Computed values

| formula | symmetry | case | functional | remark | result | observed |
|---|---|---|---|---|---|---|
| tetragonal Li1 Rb1 S1 | P4/nmm | - | DFT-r2SCAN | - | energy of formation -1.41 eV per atom | - |
| cubic PbTiO<sub>3</sub> | - | - | TPSS | - | energy of formation -2.37 eV per atom | PbTiO3 (macedonite, P4mm): formation enthalpy -2.4847 eV/atom (298.15 K) |
| tetragonal O8 Sc1 V2 Y1 | I-4 | +1.5% biaxial (001) strain at constant perpendicular cell length | DFT-HSE06 | - | theoretical smallest direct gap 4.115 eV | - |
| K2Li2MgZnTe4 | Cm | - | DFT-r2SCAN | - | density 3.764 g/cm³; mean distance to the nearest neighbour 2.860 Å; lattice constant a 18.47 Å; lattice constant b 4.598 Å; lattice constant c 7.968 Å; β of the conventional cell 115.5 ° | - |
| rhombohedral Cs1 Cu4 P3 | R-3m | - | optB86b-vdW | - | energy of formation -0.11 eV per atom | - |
| orthorhombic ordered Ti<sub>0.25</sub>Hf<sub>0.25</sub>Zr<sub>0.5</sub> | Cmmm | - | DFT-r2SCAN | - | density of states within about 0.2 eV of the Fermi level 1.497 states/eV per atom; mean Fermi velocity 3.951 10⁵ m/s; Drude plasma energy (mean over directions) 5.747 eV; resistivity times mean free path, ρλ (mean over directions) 6.576 10⁻¹⁶ Ω m² | - |
| tetragonal Au2 Ca2 F2 Se1 Te1 | P4mm | - | vdW-DF3-opt2 | - | volume 19.2 Å³ per atom | - |
| trigonal Ir1 K1 Se2 | P-3m1 | - | DFT-PBEsol | - | bulk modulus 63 GPa | - |
| tetragonal Mn1 Ta2 | I4/mmm | - | PET-OMat-S (machine-learned potential) | - | shear modulus (Hill average) 91.64 GPa; Young's modulus (Hill average) 240.9 GPa; elastic constant C11 358.7 GPa; elastic constant C12 137.8 GPa; elastic constant C13 160.3 GPa; elastic constant C33 311.6 GPa | - |
| cubic Hf1 Ir1 Mg1 Tl1 | F-43m | with the lattice vectors of MgHfIrAl | DFT-PBEsol | without LO-TO splitting | top optical phonon 317 cm⁻¹ | - |
| RbK2P | Fm-3m | - | PBEsol+D3(BJ)-ATM | - | mean electron mass 0.18 electron masses | - |
| rhombohedral ordered MgS<sub>0.5</sub>Se<sub>0.5</sub> | R-3m | under biaxial strain of -0.5% in the (0001) plane | DFT-r2SCAN | - | strain normal to the (0001) plane 0.256 % | - |
| MoSi2-type Ti<sub>2</sub>Pd | - | under biaxial strain of -3% in the (100) plane | DFT-HSE06 | without LO-TO splitting | top optical phonon 335 cm⁻¹ | - |
| tetragonal Al1 Ga1 Na2 S4 | I-42m | - | vdW-DF-C09 | without LO-TO splitting | top optical phonon 451 cm⁻¹ | - |
| tetragonal Al2 Pb1 Pt1 Sr1 | I4mm | - | r2SCAN+SOC | - | density of states within about 0.2 eV of the Fermi level 0.337 states/eV per atom | - |
| monoclinic C1 Ge1 Si1 | Cm | - | GAM | - | energy of formation 0.51 eV per atom | - |
| Cu2O | Pn-3m | +3% shear strain between [110] and [001] | PET-OMat-S+D3(BJ) (machine-learned potential) | - | energy relative to the unstrained cell -0.047 meV/atom; shear stress -0.467 GPa | - |
| tetragonal Cd1 Hg2 Sn1 Te4 | I-4 | with the lattice vectors of CdHg<sub>2</sub>ZnTe<sub>4</sub> | DFT-HSE06 | - | theoretical band gap 0.61 eV | - |
| rhombohedral Al1 Hf2 N1 | R-3m | - | DFT-HSE06 | - | energy of formation -1.06 eV per atom | - |
| InSn2 | Pnnm | on the lattice of AuSn2 | DFT (LDA) | doubtful | density of states within about 0.2 eV of the Fermi level 0.583 states/eV per atom | - |
| trigonal Ba1 Ir1 O6 Rh1 | P312 | - | DFT-r2SCAN | - | volume 14.9 Å³ per atom | - |
| tetragonal Co1 Ti2 | I4/mcm | - | HSEsol | - | theoretical band gap 0.00 eV | Co1 Ti2 (Fd-3m): band gap 0 eV (a metal, no gap) |
| rhombohedral Au4 P2 Sr1 | R-3m | - | r2SCAN+D3(BJ) | - | density of states within about 0.2 eV of the Fermi level 0.170 states/eV per atom | - |
| Mn<sub>2</sub>AlB<sub>2</sub> MAB phase | - | - | DFT-HSE06 | doubtful | volume 8.8 Å³ per atom | volume 9.35 Å³/atom (diffraction) |